* trigonal Y₂CH₂ (P3̄m1), B_C, 1/6 substitution: DFT-PBEsol substitution energy E_sub 1.57 eV
* trigonal Bi₂EuIn₂(101̄0) surface (P3̄m1), 13.9 Å thin film: DFT-PBEsol WF 4.02 eV
* trigonal Al₂C₂TiV₃ (P3m1): DFT-PBEsol second-order elastic constant C33 324.9 GPa, second-order elastic constant C44 147.0 GPa, Poisson's ratio (Hill) 0.193, longitudinal sound speed in the polycrystalline material 8.592 km s⁻¹, polycrystalline shear wave velocity 5.299 km s⁻¹, ΘD (elastic) 757.9 K
* orthorhombic GeSiTh₂ (Pmc2₁): DFT-r2SCAN V/N 25.1 Å³/atom
* SnGeSi6 (R3m), neutral Sn vacancy, 32-atom cell: DFT-PBE (remark: doubtful: the moment doesn't fit the electron count, so bands are partly filled on this k-mesh) M_tot per cell 0.518 Bohr magnetons, highest spin moment of any atom 0.046 Bohr magnetons
* orthorhombic Al₁₂NbTa₂Ti (Pmmm), Sc_Ta, 1/4 substitution: DFT-r2SCAN density of electronic states g(E) within roughly 0.4 eV on either side of the Fermi level 0.277 states/eV per atom
* CrReO4 (P-43m): MS2 V/N 13.8 Å³/atom; vs experiment: CrReO4 (C2/m): volume 10.23 Å³/atom (diffraction)
* rhombohedral MgO₂Zn(101̄0) surface (R3̄m), 5.2 Å thin film: DFT-r2SCAN γ_surf 1.93 J m-2
* CoNiSe4 (P2/m), (110) surface, 5.8 Å film: DFT-PBEsol density of electronic states g(E) within roughly 0.2 eV on either side of the Fermi level 0.792 states/eV per atom
* orthorhombic C₂TaW (Pmm2), V_Ta×, calculated in a cell of 32 atoms: DFT-r2SCAN density of electronic states g(E) within roughly 0.4 eV on either side of the Fermi level 0.417 states/eV per atom
* orthorhombic GeNiTi(100) surface (Pnma), 9.3 Å thin film: DFT-PBEsol average nearest-neighbour interatomic distance 2.357 Å, separation of the film's two opposite outermost atomic planes 8.357 Å, shortest interatomic distance 2.263 Å
* Ag (Fm-3m), Au substituting for Ag, 1 in 27: optB88-vdW (remark: doubtful) density of electronic states g(E) within roughly 0.4 eV on either side of the Fermi level 0.320 states/eV per atom
* tetragonal NbSe₈Ta(110) surface (P422), 12.5 Å thin film: DFT (LDA) (remark: doubtful: it includes the strain energy of another functional's geometry) γ_surf 0.35 J m-2
* monoclinic Al₃AsB₂GaP₅ (Cm): WC (remark: doubtful: it includes the strain energy of another functional's geometry) mixing energy relative to GaAl₃B₂P₆ and GaAl₃B₂As₆ in the Cm structure -6.863 meV/atom
* w-BN (P63mc): GFN1-xTB (tight binding) computed E_gap 9.66 eV; vs experiment: BN (P63/mmc): optical gap 5.96 eV (deep-UV photoluminescence)
* aluminum arsenide, As_Al×, supercell of 32 atoms, under arsenic-rich conditions: DFT-PBEsol formation energy E_f 1.36 eV
* rhombohedral BiSSbTe₂ (R3m): PBE+D3(BJ) V/N 29.3 Å³/atom
* tetragonal Al₃FeNi₃Zn(110) surface (P4mm), 10.3 Å thin film: DFT-PBE WF 4.72 eV
* monoclinic BiSbSnTe₄ (P2₁/m), two-dimensional (2D) nanosheet, 1 monolayer: HSE06@PBE computed direct gap Eg,dir 1.122 eV
* CdZnSeTe (P1), Ga substituting for Zn (next to 1 Se and 3 Te), 1 in 6: DFT-r2SCAN substitution energy E_sub 1.13 eV
* orthorhombic manganese phosphide(100) surface (Pnma), 7.7 Å thin film: DFT-PBEsol WF 4.90 eV
* trigonal AlInN₄Y₂(112̄0) surface (P3m1), 7.2 Å thin film: DFT-PBEsol average nearest-neighbour interatomic distance 2.027 Å, separation of the film's two opposite outermost atomic planes 5.690 Å, shortest interatomic distance 1.806 Å
* triclinic GeO₁₂Si₂Sn₃ (P1): MACE-MPA-0 (machine-learned potential) bulk modulus K 24 GPa
* rhombohedral AlGa₂InO₆ (R3): SevenNet-l3i5 (machine-learned potential) bulk modulus K 187 GPa